Calculations on Cr₂Nb₂WN₅ (Imm2, No. 44) with PBEsol+DMFT yield a calculated band gap of 0.00 eV.
With OFR2, we obtain for ordered VWS₃.₅Te₀.₅ (P3m1, No. 156) a density of states within about 0.4 eV of the Fermi level of 0.231 states/eV per atom, a spin polarisation near the Fermi level of -37.31 % and a largest spin moment on one atom of 0.898 μB.
With PBE0, we obtain for Be₄HgS₅ (I-4, No. 82) a calculated smallest direct gap of 4.938 eV and a median energy of the optical transitions of 8.767 eV.
Calculations on C40 NbSi₂ (P6₄22, No. 181) with r2SCAN yield a bulk modulus of 184 GPa. Experimentally, it has a bulk modulus of 191.5 GPa (single crystal, resonant ultrasound spectroscopy).
With HSE06, we obtain for AlPd₃ (Fm-3m, No. 225) (remark: doubtful: it includes the strain energy of another functional's geometry) an energy of formation of -0.75 eV per atom.
Calculations on Ga2Al3B3N8 (P-6m2) with v2-sregTM yield a hole mass (harmonic mean over directions) of 0.535 m_e and a median energy of the optical transitions of 6.677 eV.
With r2SCAN, we obtain for ordered MgSn₀.₇₅Ge₀.₂₅Sb₂ (P1, No. 1) a hole mass (harmonic mean over directions) of 0.176 m_e.
Calculations on CaMgHg2Zn3S7 (Cm) with HSE06 yield a calculated smallest direct gap of 2.395 eV.
With r2SCAN, we obtain for Rh₂MgCaSi₂ (P-3m1, No. 164) an energy of formation of -0.79 eV per atom.
With HSEsol, we obtain for V₃ZrHf₂N₆ (P-62m, No. 189) a density of states within about 0.4 eV of the Fermi level of 0.385 states/eV per atom.
With LAK, we obtain for VTi₃B₄ (Cm, No. 8) (uniaxially strained by +0.75% along [100]) a calculated band gap of 0.00 eV.
With WC, we obtain for AlTaNb₂ (P4/mmm, No. 123) a lowest optical phonon at the zone centre (negative if imaginary) of 146.0 cm⁻¹.